{"formula": "MgZnAsCl", "sg": "P3m1", "xc": "GGA-PBEsol", "lattice parameter a [Å]": 4.367, "unit-cell edge length c [Å]": 6.181, "density [g/cm^3]": 3.254, "average nearest-neighbor distance [Å]": 2.436}
{"formula": "NiCo5Fe6", "sg": "Pmmm", "case": "+1.6% uniaxial deformation along [010]", "xc": "GGA-PBE", "net magnetization [Bohr magnetons per atom]": 2.17}
{"formula": "GaAu3Ag3Sb", "sg": "R3m", "xc": "GGA-PBE", "volume per atom [Å³/atom]": 19.0}
{"formula": "ordered W0.5Mo0.5N", "sg": "Imm2", "case": "-0.5% uniaxial deformation along [100]", "xc": "GGA-PBEsol", "strain energy [meV per atom]": 0.436, "uniaxial stress (+ tensile, − compressive) [GPa]": -2.696}
{"formula": "Pb3SSe2", "sg": "I4/mmm", "xc": "PET-OMat-S (machine-learned potential)", "E_f [eV per atom]": -0.55}
{"formula": "PbHf3Se8", "sg": "Cmmm", "xc": "GGA-PBEsol", "lattice parameter a [Å]": 8.988, "lattice parameter b [Å]": 9.089, "unit-cell edge length c [Å]": 7.860, "density [g/cm^3]": 7.109, "average nearest-neighbor distance [Å]": 2.618, "shortest center-to-vertex distance in the Hf coordination polyhedron [Å]": 2.569}
{"formula": "Ni2MnBiO6", "sg": "R3", "xc": "r²SCAN", "highest spin moment of any atom [μB]": 2.890}
{"formula": "PtCoRuSi6", "sg": "P-3m1", "case": "P-3m1 ordering, 0% unlike pairs", "xc": "GGA-PBEsol", "density of states within about 0.4 eV of the Fermi energy [states/eV per atom]": 0.317, "relative energy vs. P3m1 ordering [meV per atom]": 12.24}
{"formula": "Fe2Ca2GeO7", "sg": "P-421m", "xc": "PBE+U", "lattice parameter a [Å]": 8.020, "unit-cell edge length c [Å]": 5.297}
{"formula": "AuK5CSe", "sg": "R3m", "xc": "GGA-PBE", "density of states within about 0.2 eV of the Fermi energy [states/eV per atom]": 0.849}
{"formula": "Zr3HfO8", "sg": "Pmm2", "case": "+2% uniaxial strain along [001]", "xc": "PET-MAD-S 1.6 (machine-learned potential)", "strain energy [meV per atom]": 3.780, "uniaxial stress (+ tensile, − compressive) [GPa]": 5.256}
{"formula": "Al", "sg": "Fm-3m", "xc": "GGA-PBE", "volume per atom [Å³/atom]": 16.4, "measured": "volume = 16.41 Å³/atom (diffraction)"}
{"formula": "Cr4PbO8", "sg": "R-3m", "xc": "PBE+U", "net magnetization [Bohr magnetons per atom]": 0.77}
{"formula": "CaHfO2F2", "sg": "R3m", "xc": "WC", "remark": "doubtful", "orientationally averaged effective hole mass (harmonic average) [m_e]": 6.551}
{"formula": "PbB2SnO6", "sg": "R-3", "xc": "GGA-PBEsol", "CBM effective mass [m_e]": 0.50}
{"formula": "hcp La", "case": "+2.4% uniaxial deformation along [11-20]", "xc": "BLYP", "remark": "doubtful", "strain energy [meV per atom]": 2.455}
{"formula": "ordered Sc0.5In0.5N", "sg": "Amm2", "xc": "PET-OMat-S (machine-learned potential)", "isotropic shear modulus μ (Hill approximation) [GPa]": 108.1, "VRH Young's modulus [GPa]": 269.8, "Poisson's ratio (Hill)": 0.247, "speed of sound (longitudinal, polycrystalline) [km/s]": 7.130, "aggregate shear-wave velocity VS [km/s]": 4.132, "Debye temperature from elastic constants [K]": 591.3}
{"formula": "Al2GaP3", "sg": "P3m1", "xc": "LAK", "volume per atom [Å³/atom]": 20.9}
{"formula": "ordered In0.25Ga0.75As", "sg": "Cm", "case": "+1.6% (100) biaxial strain", "xc": "GGA-PBE", "strain energy [meV per atom]": 5.067, "average in-plane stress (σxx + σyy)/2 (tensile > 0) [GPa]": 2.010}
{"formula": "ordered AlSe0.625S0.375", "sg": "Pm", "case": "under biaxial strain of +2.4% in the (001) plane, other dimensions fixed", "xc": "HSE06@PBE", "calculated smallest direct gap [eV]": 1.830}
{"formula": "SnTiBa2O6", "sg": "Fm-3m", "case": "at a pressure of 6 GPa", "xc": "CHGNet 0.3.0 (machine-learned potential)", "volume per atom [Å³/atom]": 13.4}
{"formula": "AlGaIn2O6", "sg": "P-6m2", "case": "-1% (0001) biaxial strain", "xc": "GGA-PBEsol", "strain energy [meV per atom]": 2.167, "average in-plane stress (σxx + σyy)/2 (tensile > 0) [GPa]": -3.142}
{"formula": "cubic perovskite CsCdBr3", "sg": "Pm-3m", "xc": "LDA (VWN)", "calculated bandgap [eV]": 0.47, "measured": "CsCdBr3 (P63/mmc): optical gap = 4.1 eV (experimental value quoted from earlier work)"}
{"formula": "HfSiC2", "sg": "Pm", "xc": "GGA-PBEsol", "lattice parameter a [Å]": 5.493, "lattice parameter b [Å]": 3.190, "unit-cell edge length c [Å]": 13.16, "density [g/cm^3]": 8.312, "average nearest-neighbor distance [Å]": 1.983, "β (conventional cell) [degrees]": 92.90}